Simulation summary

With PET-OMAD-S (machine-learned potential), we obtain for WO2 (tungsten(IV) oxide) (No. 61) a volume of 11.0 Å^3/atom. As measured, WO2 (P21/c) has a volume of 11.09 Å³/atom (diffraction).

With MACE-MPA-0 (machine-learned potential), we obtain for Mn3Si2Te6 (P-31c) (at 1.5 GPa) (remark: not the ground state) a volume of 27.0 Å^3/atom.

With GAM, we obtain for Ti2MoPt (No. 123) a volume of 15.8 Å^3/atom.

Calculations on C6H2Cl2O4 (No. 14) with rVV10 yield a volume of 12.1 Å^3/atom. In the lab, it shows a volume of 12.31 Å³/atom (100 K, diffraction).

Calculations on La3Au2Sn4 (C2/m) with PBEsol yield a volume of 26.9 Å^3/atom.

With r2SCAN, we obtain for Y2InGa2N5 (I4mm) a volume of 12.5 Å^3/atom.

With PBEsol, we obtain for Ti6NbAl5 (No. 10) (12 GPa) a volume of 14.8 Å^3/atom.

With MS2, we obtain for SrNbF6 (No. 225) a volume of 21.3 Å^3/atom.

With PET-OMat-S (machine-learned potential), we obtain for MgY2Ag (No. 123) a volume of 25.6 Å^3/atom.

Calculations on hexagonal close-packed aluminium (under uniaxial strain of +0.8% in the [0001] direction) with PBEsol (remark: doubtful: the k-mesh, or the interpolation on it, may be too coarse) yield a volume of 16.4 Å^3/atom. Experimentally, unstrained Al (Fm-3m) has a volume of 16.60 Å³/atom (diffraction).

Calculations on Cu9In2Ge (P4/mmm) (+2% biaxial strain in the (110) plane) with r2SCAN+SOC yield a volume of 13.6 Å^3/atom.

Calculations on Sr3Ga3Si2SbO14 (No. 150) with r2SCAN yield a volume of 13.2 Å^3/atom.

With PBEsol, we obtain for Ca3In2O6 (No. 139) a volume of 14.4 Å^3/atom.

Calculations on SiO2 (P6222) (+0.8% uniaxial strain along [0001]) with PET-OMat-S+D3(BJ) (machine-learned potential) yield a volume of 13.9 Å^3/atom. In experiments on unstrained SiO2 (P6222), the volume is 13.23 Å³/atom (diffraction).

With r2SCAN, we obtain for AuBi3O6 (No. 10) a volume of 15.5 Å^3/atom.

With MACE-MPA-0 (machine-learned potential), we obtain for Ca2HfNbSe6 (No. 123) a volume of 26.7 Å^3/atom.

Calculations on TiMoReTe6 (No. 8) with r2SCAN+rVV10 yield a volume of 26.1 Å^3/atom.

With SevenNet-l3i5 (machine-learned potential), we obtain for UPTe (P4/nmm) (remark: doubtful: it relaxed to a cell whose proportions differ from the given one's by over 8%) a volume of 23.5 Å^3/atom. As measured, UPTe (I4/mmm) has a volume of 23.85 Å³/atom (diffraction).

Calculations on Mn4AgC2As (P-6m2) with r2SCAN yield a volume of 11.9 Å^3/atom.

With HSEsol, we obtain for CrV3P4 (No. 6) (under biaxial strain of +1% in the (001) plane) a volume of 12.5 Å^3/atom.

Calculations on SrMoO4 (strontium molybdate(VI)) (No. 141) with optB88-vdW yield a volume of 16.8 Å^3/atom. When SrMoO4 (I41/a) is measured, the volume is 14.64 Å³/atom (298 K, diffraction).

With r2SCAN+D3(BJ), we obtain for CuSiO3 (copper(II) metasilicate) (No. 51) (under biaxial strain of -0.8% in the (001) plane) (remark: not the ground state) a volume of 11.1 Å^3/atom. When unstrained CuSiO3 (R-3) is measured, the volume is 15.50 Å³/atom (diffraction).

Calculations on Mn4C2PSe (No. 187) with BEEF-vdW yield a volume of 11.3 Å^3/atom.

With PBEsol, we obtain for Sr2GeO4 (strontium orthogermanate) (No. 139) a volume of 13.0 Å^3/atom.

With CHGNet 0.3.0 (machine-learned potential), we obtain for MnFePt2Ni4 (No. 25) (under biaxial strain of -1.6% in the (001) plane) a volume of 12.3 Å^3/atom.

With PET-OMat-S (machine-learned potential), we obtain for RbKBa2P2 (P-4m2) a volume of 38.9 Å^3/atom.

Calculations on Rh (elemental rhodium) (No. 225) (under uniaxial strain of -1.2% in the [111] direction) with revTPSS yield a volume of 13.4 Å^3/atom. As measured, unstrained Rh (Fm-3m) has a volume of 13.75 Å³/atom (diffraction).

With rev-vdW-DF2, we obtain for VW3Se6Te2 (No. 187) a volume of 21.6 Å^3/atom.

With revTPSS, we obtain for BaSb3 (P21/c) a volume of 35.7 Å^3/atom.

With SG4, we obtain for RuAl2 (I4/mmm) (-0.5% uniaxial strain along [001]) a volume of 13.6 Å^3/atom.

With r2SCAN+D3(BJ), we obtain for C6H2B2Cl2Te4 (No. 2) (2 GPa) a volume of 18.4 Å^3/atom.

Calculations on TeO2Br2 (P4/mmm) with rev-vdW-DF2 yield a volume of 24.6 Å^3/atom.